DFT results

Crystal; Space group; measured; Theory; Result
NaCl-type potassium iodide; -; a = 7.052 Å (NaCl structure, x-ray diffraction); r²SCAN+D4; length of lattice vector a 7.054 Å
NaAsS2; P21/c, monoclinic; -; r²SCAN+rVV10; "length of lattice vector a 5.779 Å; lattice constant b 11.307 Å; c 5.565 Å; lattice parameter β 92.24 °"
CaF2; Fm-3m; a = 5.463 Å (cubic, 300 K); r²SCAN+D4; length of lattice vector a 5.429 Å
HfAg; P4/nmm, tetragonal; -; BLYP; "length of lattice vector a 3.484 Å; c 6.803 Å"
NaYbP2S6; P-1; -; revPBE; "length of lattice vector a 7.173 Å; lattice constant b 7.438 Å; c 9.465 Å; α 85.37 °; lattice parameter β 87.42 °; unit cell angle ∠(a, b) 87.97 °"
LaOs4Sb12; Im-3; a = 9.309 Å (filled skutterudite, powder X-ray diffraction); HSE06; length of lattice vector a 9.310 Å
LiCu3TiS4; P-43m, cubic; a = 5.506 Å (single crystal, 293 K, single-crystal X-ray diffraction); LDA; length of lattice vector a 5.349 Å
scacchite (manganese dichloride); R-3m, rhombohedral; a = 3.71 Å; SCAN; "length of lattice vector a 3.674 Å; c 17.917 Å"
RbCuZrSe3; Cmcm, orthorhombic; a = 3.895 Å (single crystal, 293 K, single-crystal X-ray diffraction, on the paper's own axes); LDA; "length of lattice vector a 3.814 Å; lattice constant b 14.800 Å; c 9.984 Å"
rutile ruthenium oxide; -; a = 4.49, c = 3.106 Å; BLYP; "length of lattice vector a 4.580 Å; c 3.151 Å"
trirutile cobalt tantalate; -; a = 4.738, c = 9.176 Å (295 K, neutron powder diffraction); r²SCAN+rVV10; "length of lattice vector a 4.732 Å; c 9.103 Å"
CoPt3; Pm-3m; a = 3.831 Å (ordered Cu3Au type); HSE06+D3; length of lattice vector a 3.831 Å